[GFN1-xTB (tight binding)] ordered Sn0.25Si0.25Ge0.5 [No. 25], at 2 gigapascals: minimum optical phonon frequency ω_min at the Γ point (imaginary modes negative) = 30.77 cm⁻¹
[GGA-PBE] BiAlO3 [No. 160]: formation energy from the elements = -2.08 eV atom⁻¹
[PBE+D3(BJ)] NaAlSi2O6 jadeite, (001) plane strained biaxially by +1.5%: orientationally averaged effective hole mass (harmonic average) = 2.567 m₀
[GGA-PBEsol] β-LiAlH4, uniaxial strain ∥ [001]: +1% (remark: doubtful): orientationally averaged effective hole mass (harmonic average) = 7.269 m₀
[HSE06@PBE] HgZnS2 [P63mc], +2.4% uniaxial strain along [11-20], other dimensions held: calculated VBM–CBM gap = 1.30 eV
[PBEsol+D3] thortveitite-type Cd2As2O7 [C2/m], -2.4% uniaxial strain along [001]: calculated E_g^dir = 1.914 eV
[r²SCAN] CsRbAgBiCl6 [F-43m]: formation energy from the elements = -1.55 eV atom⁻¹
[GGA-PBEsol] KO3Br [R3m]: orientationally averaged effective hole mass (harmonic average) = 1.353 m₀
[LDA] Al2Co [I4/mmm]: calculated VBM–CBM gap = 0.00 eV
[LDA] ilmenite-type MnGeO3 [No. 148], uniaxial strain ∥ [0001]: -1.2%: net magnetization = 0.00 μB per atom
[GGA-PBEsol] Zr2TiSiO8 [Cmm2]: minimum optical phonon frequency ω_min at the Γ point (imaginary modes negative) = -79.23 cm⁻¹, ⟨ε_∞⟩ = 5.510, zero-frequency electronic refractive index (directional average) = 2.347
[rigid-ion Morse (force field)] geikielite (MgTiO3), at 3 gigapascals: atomic volume = 10.4 Å3/atom; vs expt.: MgTiO3 (R-3) at ambient pressure: volume 10.25 Å³/atom (diffraction)